DFT results

HfSiS (space group P4/nmm), at 6 gigapascals by DFT-PBEsol => volume per atom 15.6 A^3/atom; vs observed: HfSiS (P4/nmm) at ambient pressure: volume 16.52 Å³/atom (diffraction)
chalcopyrite CuGaSe2, (001) plane strained biaxially by +1.6% by SevenNet-0 (machine-learned potential) => volume per atom 22.8 A^3/atom; vs observed: unstrained CuGaSe2 (I-42d): volume 21.76 Å³/atom (293 K, diffraction)
Au4CuIn2Sn (space group Pmm2) by DFT-r2SCAN => volume per atom 20.0 A^3/atom
NaAgO (space group I4/mmm) by DFT-r2SCAN => volume per atom 17.0 A^3/atom; vs observed: volume 17.43 Å³/atom (diffraction)
SrC2N2S2 (space group C2/c) by PET-OMat-S (machine-learned potential) => volume per atom 20.0 A^3/atom; vs observed: volume 19.12 Å³/atom (diffraction)
Ga2S3 (space group Imm2), at 4 gigapascals by WC => volume per atom 19.6 A^3/atom; vs observed: Ga2S3 (Cc) at ambient pressure: volume 21.34 Å³/atom (294 K, diffraction)
CoNiAu2Sn4 (space group P2/m), +1% biaxial strain in the (100) plane by DFT-r2SCAN => volume per atom 19.7 A^3/atom
ordered In0.5Ga0.5Sb (space group P3m1), at 2 gigapascals by DFT-PBEsol => volume per atom 30.2 A^3/atom
HfSnS4 (space group Cmmm), (001) plane strained biaxially by -1% by PET-OMat-S (machine-learned potential) => volume per atom 23.1 A^3/atom
L10 PdZn, uniaxial strain ε = -1.6% along [001] by PET-MAD-S 1.6 (machine-learned potential) => volume per atom 13.9 A^3/atom; vs observed: unstrained PdZn (P4/mmm): volume 14.06 Å³/atom (diffraction)
CdHgTe2 (space group P3m1) by DFT-PBEsol => volume per atom 34.6 A^3/atom
VNbCSi (space group R3m) by DFT-PBEsol => volume per atom 12.7 A^3/atom
Sr2TiNbO6 (space group P4/mmm), (001) plane strained biaxially by +1% by PET-MAD-S 1.6 (machine-learned potential) => volume per atom 12.8 A^3/atom
AlN, uniaxial strain ε = +3.6% along [11-20] by DFT-PBE => volume per atom 10.8 A^3/atom; vs observed: unstrained AlN (P63mc): volume 10.43 Å³/atom (diffraction)
Rb3Cl2Br (space group P-6m2), -1.2% uniaxial strain along [0001] by DFT-PBE => volume per atom 39.1 A^3/atom
KAlMo2O8 (space group P-3m1), at 1.5 gigapascals by DFT-PBE => volume per atom 15.8 A^3/atom
Ta2ReMoP4 (space group P3m1) by DFT-PBEsol => volume per atom 14.7 A^3/atom
TiWVC2 (space group R3m) by PET-MAD-S 1.6 (machine-learned potential) => volume per atom 11.1 A^3/atom
NaCrO2 (space group C2/m), +1.5% uniaxial strain along [001] by MACE-MPA-0 (machine-learned potential) => volume per atom 11.0 A^3/atom
TiGeO4 (space group Cmmm) by DFT-PBEsol => volume per atom 9.9 A^3/atom
B1 HfC by DFT-r2SCAN => volume per atom 12.4 A^3/atom
ordered Sc0.5Al0.5N (space group P4/mmm) by PW91 => volume per atom 10.1 A^3/atom
B1 ScN, uniaxial strain ε = +1.2% along [110] by DFT-PBEsol => volume per atom 11.2 A^3/atom; vs observed: unstrained ScN (Fm-3m): volume 10.94 Å³/atom (diffraction)
NbPtSi (space group F-43m) by DFT-PBE => volume per atom 18.2 A^3/atom; vs observed: NbPtSi (Pnma): volume 15.00 Å³/atom (diffraction)
Ru2CoNi2Si10 (space group R3m), at 4 gigapascals by MACE-MPA-0 (machine-learned potential) => volume per atom 13.7 A^3/atom
Al2Se3 (space group R3) by PBE+D4 => volume per atom 24.3 A^3/atom; vs observed: Al2Se3 (Cc): volume 24.63 Å³/atom (diffraction)
Ca2InSbO6 (space group P4/mmm) by DFT-r2SCAN => volume per atom 13.3 A^3/atom
sulvanite-type Cu3TaSe4 by DFT-PBE => volume per atom 23.6 A^3/atom
Co3Al (space group P-3m1), uniaxial strain ε = -3% along [11-20] by DFT-PBE => volume per atom 11.4 A^3/atom
Ca2Mg2HfScGe4 (space group Amm2), (001) plane strained biaxially by -1.6% by PET-MAD-S 1.6 (machine-learned potential) => volume per atom 20.5 A^3/atom
Ni3AgCu2Bi2 (space group Pmm2), uniaxial strain ε = -1.6% along [010] by DFT-PBE => volume per atom 16.3 A^3/atom
ordered Cd0.5Zn0.5S (space group P3m1) by PBE+D3(BJ) => volume per atom 22.3 A^3/atom